According to r2SCAN, Nb3Ni4Ge2Sb2 in Pmm2 has a cell volume per atom of 17.6 Å3/atom. According to PBE, Be5Hf in P6/mmm has a net spin moment of 0.00 μB/atom. At the r2SCAN level, As2FeLa in P21/m (remark: the magnetic order is undecided) shows a maximum local moment m_max of 3.02 Bohr magnetons, a saturation magnetisation μ_0M_s of 0.42 T, a magnitude of the spin polarization at the Fermi level of 51 % and a ferromagnetic stabilization energy relative to the lowest competing magnetic order of 1 meV per magnetic atom. In experiments on CrO2 (P42/mnm), the formation enthalpy is -598 kJ/mol (298 K). According to PBE, CrO2 in I4/m has a formation enthalpy of -1.85 eV atom⁻¹. At the PBE level, C7Ta5Y3 in R3m shows a cell volume per atom of 13.3 Å3/atom. At the r2SCAN+U level, In3Li3Ni2O8 in F222 shows a cell volume per atom of 10.4 Å3/atom. At the r2SCAN level, LiO3 (lithium ozonide) in P42/ncm shows a calculated density of 1.69 g cm⁻³ and an E_coh per atom of 3.11 eV atom⁻¹. According to r2SCAN, AgO8P2Ti in C2/m has a calculated density of 3.90 g cm⁻³, a decomposition energy ΔE_d (compound minus competing phases) of 45 meV per atom and an E_coh per atom of 5.34 eV atom⁻¹. According to HSE06, Sr4As2O in I4/mmm has a calculated minimum direct energy gap of 1.91 eV, a calculated density of 4.47 g cm⁻³ and a decomposition energy ΔE_d (compound minus competing phases) of -39 meV per atom. According to PBE, L21 GdInPd2 has a G of 24.5 GPa and a Young's modulus of 68 GPa. According to HSE06, Ba(IO3)2 in P-3 has a calculated minimum direct energy gap of 5.77 eV. According to a learned potential, harmonic, on a structure that the potential relaxed and DFT didn't, zavaritskite (bismuth oxide fluoride) (element: Bi) has a MLIP-predicted lowest ω_opt(Γ) (< 0 if imaginary) of -38 1/cm, an ω_max(Γ) (MLIP, no LO-TO splitting) of 547 1/cm, a lowest cell-doubling zone-boundary phonon frequency (MLIP, imaginary modes shown as negative) of -44 1/cm, a largest imaginary phonon frequency from a machine-learning potential (given as negative, 0 if none) of -44 1/cm and a MLIP maximum phonon frequency of 598 1/cm. At the r2SCAN level, CaF5U in P212121 shows a calculated density of 6.16 g cm⁻³, a decomposition energy ΔE_d (compound minus competing phases) of 94 meV per atom and an E_coh per atom of 5.72 eV atom⁻¹. As measured, CrSe (P63/mmc) has a density of 6.1 g/cm³. According to r2SCAN, NiAs-type chromium(II) selenide has a calculated density of 5.65 g cm⁻³, an E_coh per atom of 3.69 eV atom⁻¹ and a DOS at the Fermi level of 0.313 per eV per atom. According to r2SCAN+rVV10, LaVF7 in Pmmn has a bulk modulus K of 43 GPa. At the r2SCAN0 level, AcBr6K3 in R-3 shows a cell volume per atom of 43.4 Å3/atom. According to r2SCAN, MgS2 in Pnnm has a bulk modulus K of 65 GPa. According to r2SCAN+U, AlBi2CrO6 in Pc has a calculated density of 8.51 g cm⁻³ and a decomposition energy ΔE_d (compound minus competing phases) of 40 meV per atom. According to r2SCAN, Mg3Si4Y2Zr in Amm2 has a G of 64 GPa and a Young's modulus of 153 GPa. In the lab, Sr(N3)2 (Fddd) shows a formation enthalpy of 7.193 kJ/mol (thermochemical measurement). According to r2SCAN, Sr(N3)2 (strontium azide) in I4/mmm has a formation enthalpy of -0.18 eV atom⁻¹. At the r2SCAN+rVV10 level, BeMoN4Zn2 in Pna21 shows a cell volume per atom of 10.8 Å3/atom. According to r2SCAN, SrP4O11 in P2 has a net spin moment of 0.00 μB/atom. According to r2SCAN+rVV10, MnPa2O6 in Immm has a calculated density of 9.10 g cm⁻³ and an E_coh per atom of 7.31 eV atom⁻¹. At the HSE06 level, CsSrBr3 in P4/mbm shows a calculated band gap of 5.66 eV.